Computed values

KAuZrS$_{3}$ in P2$_{1}$/m, #11 by r²SCAN shifted to the HSE06 gap -> long-wavelength index of refraction 3.57, electronic dielectric constant 12.8, refractive index n (λ = 589 nm) 2.77, long-wavelength birefringence 2.184, birefringence Δn at 589 nm 0.240, direct optical absorption onset E$_{onset}$ at 1 μm⁻¹ 0.54 eV
LiAg$_{5}$Br$_{2}$Cl$_{4}$ in Amm2, #38 by r²SCAN+rVV10 shifted to the HSE06 gap -> long-wavelength index of refraction 1.99, electronic dielectric constant 3.97, refractive index n (λ = 589 nm) 2.06, long-wavelength birefringence 0.053, birefringence Δn at 589 nm 0.055, direct optical absorption onset E$_{onset}$ at 1 μm⁻¹ 3.03 eV
LaH$_{2}$At in Pmmn, #59 by r²SCAN shifted to the HSE06 gap with spin–orbit coupling -> long-wavelength index of refraction 2.70, electronic dielectric constant 7.30, refractive index n (λ = 589 nm) 3.03, long-wavelength birefringence 0.128, birefringence Δn at 589 nm 0.246, direct optical absorption onset E$_{onset}$ at 1 μm⁻¹ 2.58 eV
Cs2RbAs in P63/mmc by r²SCAN+rVV10 shifted to the HSE06 gap -> long-wavelength index of refraction 2.67, electronic dielectric constant 7.14, refractive index n (λ = 589 nm) 2.35, long-wavelength birefringence 0.048, birefringence Δn at 589 nm 0.534, direct optical absorption onset E$_{onset}$ at 1 μm⁻¹ 0.88 eV
Ca$_{5}$V$_{3}$O$_{13}$ in P6$_{3}$/m, #176 by r²SCAN shifted to the HSE06 gap -> long-wavelength index of refraction 1.88, electronic dielectric constant 3.53, refractive index n (λ = 589 nm) 1.92, long-wavelength birefringence 0.021, birefringence Δn at 589 nm 0.026, Abbe number V$_{d}$ 31
Zr$_{3}$Br$_{4}$Cl$_{2}$ in P3m1, #156 by r²SCAN+rVV10 shifted to the HSE06 gap -> long-wavelength index of refraction 2.92, electronic dielectric constant 8.53, refractive index n (λ = 589 nm) 4.47, long-wavelength birefringence 0.958, birefringence Δn at 589 nm 2.673, direct optical absorption onset E$_{onset}$ at 1 μm⁻¹ 1.81 eV
PdAs$_{2}$O$_{6}$ in P$\bar{3}$1m, #162 by r²SCAN shifted to the HSE06 gap -> long-wavelength index of refraction 2.13, electronic dielectric constant 4.52, refractive index n (λ = 589 nm) 2.22, long-wavelength birefringence 0.050, birefringence Δn at 589 nm 0.086, Abbe number V$_{d}$ 14
C$_{18}$H$_{13}$FO$_{2}$ in P2$_{1}$, #4 by r²SCAN+rVV10 shifted to the HSE06 gap -> long-wavelength index of refraction 1.85, electronic dielectric constant 3.41, refractive index n (λ = 589 nm) 1.93, long-wavelength birefringence 0.398, birefringence Δn at 589 nm 0.459, Abbe number V$_{d}$ 13
KTaOI$_{4}$ in C2, #5 by r²SCAN+rVV10 shifted to the HSE06 gap -> long-wavelength index of refraction 2.38, electronic dielectric constant 5.69, refractive index n (λ = 589 nm) 2.87, long-wavelength birefringence 0.328, birefringence Δn at 589 nm 0.861, direct optical absorption onset E$_{onset}$ at 1 μm⁻¹ 2.17 eV
RbNaBr$_{2}$ in R$\bar{3}$m, #166 by r²SCAN+rVV10 shifted to the HSE06 gap -> long-wavelength index of refraction 1.65, electronic dielectric constant 2.73, refractive index n (λ = 589 nm) 1.68, long-wavelength birefringence 0.007, birefringence Δn at 589 nm 0.008, Abbe number V$_{d}$ 37
spodiosite-type Ca$_{2}$(AsO$_{4}$)Cl by r²SCAN shifted to the HSE06 gap -> long-wavelength index of refraction 1.74, electronic dielectric constant 3.03, refractive index n (λ = 589 nm) 1.76, long-wavelength birefringence 0.026, birefringence Δn at 589 nm 0.028, Abbe number V$_{d}$ 52
Na$_{5}$Ni$_{2}$(CO$_{3}$)$_{2}$(PO$_{4}$)$_{2}$ in Pm, #6 by r²SCAN+U shifted to the HSE06 gap -> long-wavelength index of refraction 1.85, electronic dielectric constant 3.43, refractive index n (λ = 589 nm) 1.65, long-wavelength birefringence 0.393, birefringence Δn at 589 nm 0.309, direct optical absorption onset E$_{onset}$ at 1 μm⁻¹ 1.24 eV
AcNb$_{6}$Cl$_{18}$ in R$\bar{3}$, #148 by r²SCAN+rVV10 shifted to the HSE06 gap -> long-wavelength index of refraction 2.40, electronic dielectric constant 5.75, refractive index n (λ = 589 nm) 2.56, long-wavelength birefringence 0.008, birefringence Δn at 589 nm 0.027, direct optical absorption onset E$_{onset}$ at 1 μm⁻¹ 1.43 eV
Bi$_{2}$InRhO$_{6}$ in P2$_{1}$/c, #14 by r²SCAN shifted to the HSE06 gap -> long-wavelength index of refraction 2.56, electronic dielectric constant 6.54, refractive index n (λ = 589 nm) 2.77, long-wavelength birefringence 0.128, birefringence Δn at 589 nm 0.216, direct optical absorption onset E$_{onset}$ at 1 μm⁻¹ 2.30 eV
C$_{22}$H$_{28}$Cl$_{6}$O$_{9}$ in R3m, #160 by r²SCAN+rVV10 shifted to the HSE06 gap -> long-wavelength index of refraction 1.64, electronic dielectric constant 2.68, refractive index n (λ = 589 nm) 1.65, long-wavelength birefringence 0.034, birefringence Δn at 589 nm 0.038, Abbe number V$_{d}$ 53
Cs$_{2}$Mg(H$_{2}$P$_{2}$O$_{7}$)$_{2}$·2H$_{2}$O in P$\bar{1}$, #2 by r²SCAN shifted to the HSE06 gap -> long-wavelength index of refraction 1.53, electronic dielectric constant 2.33, refractive index n (λ = 589 nm) 1.54, long-wavelength birefringence 0.037, birefringence Δn at 589 nm 0.037, Abbe number V$_{d}$ 85
UO3 in Pm-3m by r²SCAN shifted to the HSE06 gap -> long-wavelength index of refraction 2.19, electronic dielectric constant 4.79, refractive index n (λ = 589 nm) 2.29, Abbe number V$_{d}$ 16, direct optical absorption onset E$_{onset}$ at 1 μm⁻¹ 3.99 eV, theoretical absorption onset relative to the band gap 0.75 eV
HgPoCl in C2/m, #12 by r²SCAN shifted to the HSE06 gap with spin–orbit coupling -> long-wavelength index of refraction 3.46, electronic dielectric constant 12.0, refractive index n (λ = 589 nm) 2.91, long-wavelength birefringence 2.044, birefringence Δn at 589 nm 1.024, direct optical absorption onset E$_{onset}$ at 1 μm⁻¹ 0.83 eV
SrCaTeSe in R3m by r²SCAN+rVV10 shifted to the HSE06 gap -> long-wavelength index of refraction 2.31, electronic dielectric constant 5.33, refractive index n (λ = 589 nm) 2.45, long-wavelength birefringence 0.006, birefringence Δn at 589 nm 0.003, direct optical absorption onset E$_{onset}$ at 1 μm⁻¹ 3.26 eV
Ba$_{2}$EuB$_{6}$O$_{12}$ in R$\bar{3}$, #148 by r²SCAN shifted to the HSE06 gap -> long-wavelength index of refraction 1.65, electronic dielectric constant 2.72, refractive index n (λ = 589 nm) 1.68, long-wavelength birefringence 0.070, birefringence Δn at 589 nm 0.072, direct optical absorption onset E$_{onset}$ at 1 μm⁻¹ 3.09 eV
Rb$_{7}$O$_{2}$I$_{3}$ in Cmmm, #65 by r²SCAN+rVV10 shifted to the HSE06 gap -> long-wavelength index of refraction 1.75, electronic dielectric constant 3.06, refractive index n (λ = 589 nm) 1.83, long-wavelength birefringence 0.044, birefringence Δn at 589 nm 0.067, direct optical absorption onset E$_{onset}$ at 1 μm⁻¹ 2.26 eV
Ba2YInS5 in Cmc21 by r²SCAN+rVV10 shifted to the HSE06 gap -> long-wavelength index of refraction 2.31, electronic dielectric constant 5.34, refractive index n (λ = 589 nm) 2.43, long-wavelength birefringence 0.038, birefringence Δn at 589 nm 0.048, direct optical absorption onset E$_{onset}$ at 1 μm⁻¹ 2.83 eV
C$_{14}$H$_{20}$O$_{2}$ in P$\bar{1}$, #2 by r²SCAN+rVV10 shifted to the HSE06 gap -> long-wavelength index of refraction 1.69, electronic dielectric constant 2.85, refractive index n (λ = 589 nm) 1.72, long-wavelength birefringence 0.262, birefringence Δn at 589 nm 0.304, Abbe number V$_{d}$ 26
LiYSiO4 in Pnma by r²SCAN shifted to the HSE06 gap -> long-wavelength index of refraction 1.70, electronic dielectric constant 2.89, refractive index n (λ = 589 nm) 1.72, long-wavelength birefringence 0.024, birefringence Δn at 589 nm 0.026, Abbe number V$_{d}$ 63
K2LiCuF6 in Fm-3m by r²SCAN shifted to the HSE06 gap -> long-wavelength index of refraction 1.56, electronic dielectric constant 2.44, refractive index n (λ = 589 nm) 1.59, Abbe number V$_{d}$ 25, direct optical absorption onset E$_{onset}$ at 1 μm⁻¹ 4.12 eV, theoretical absorption onset relative to the band gap 0.16 eV
FeAs$_{3}$O$_{9}$ in Cc, #9 by r²SCAN+U shifted to the HSE06 gap -> long-wavelength index of refraction 1.80, electronic dielectric constant 3.23, refractive index n (λ = 589 nm) 1.84, long-wavelength birefringence 0.033, birefringence Δn at 589 nm 0.035, Abbe number V$_{d}$ 28
AgCuInGaTe$_{4}$ in I$\bar{4}$, #82 by r²SCAN+rVV10 shifted to the HSE06 gap -> long-wavelength index of refraction 3.12, electronic dielectric constant 9.76, refractive index n (λ = 589 nm) 3.88, long-wavelength birefringence 0.035, birefringence Δn at 589 nm 0.019, direct optical absorption onset E$_{onset}$ at 1 μm⁻¹ 1.18 eV
Sb$_{2}$Te$_{5}$ in C2/m, #12 by r²SCAN+rVV10 shifted to the HSE06 gap -> long-wavelength index of refraction 4.16, electronic dielectric constant 17.3, refractive index n (λ = 589 nm) 4.76, long-wavelength birefringence 1.052, birefringence Δn at 589 nm 0.227, direct optical absorption onset E$_{onset}$ at 1 μm⁻¹ 0.76 eV
K$_{3}$Lu(PO$_{4}$)$_{2}$ in P2$_{1}$/m, #11 by r²SCAN shifted to the HSE06 gap -> long-wavelength index of refraction 1.62, electronic dielectric constant 2.63, refractive index n (λ = 589 nm) 1.63, long-wavelength birefringence 0.015, birefringence Δn at 589 nm 0.016, Abbe number V$_{d}$ 72
CaLa$_{2}$Te$_{4}$ in P2/m, #10 by r²SCAN+rVV10 shifted to the HSE06 gap -> long-wavelength index of refraction 2.70, electronic dielectric constant 7.28, refractive index n (λ = 589 nm) 3.35, long-wavelength birefringence 0.125, birefringence Δn at 589 nm 0.491, direct optical absorption onset E$_{onset}$ at 1 μm⁻¹ 2.11 eV
BiFeO3 in P4mm by r²SCAN+U shifted to the HSE06 gap -> long-wavelength index of refraction 2.37, electronic dielectric constant 5.62, refractive index n (λ = 589 nm) 2.48, long-wavelength birefringence 0.055, birefringence Δn at 589 nm 0.061, Abbe number V$_{d}$ 16; vs lab value: BiFeO3 (R3c): refractive index = 2.6 (film, at 635 nm, transmission); BiFeO3 (R3c): size of the birefringence = 0.34 (at 550 nm, optically negative, 297 K, retardation measured on an oblique cut)
Y$_{5}$V$_{2}$O$_{12}$ in C2/m, #12 by r²SCAN+U shifted to the HSE06 gap -> long-wavelength index of refraction 2.25, electronic dielectric constant 5.06, refractive index n (λ = 589 nm) 1.52, long-wavelength birefringence 0.342, birefringence Δn at 589 nm 2.385, direct optical absorption onset E$_{onset}$ at 1 μm⁻¹ 1.91 eV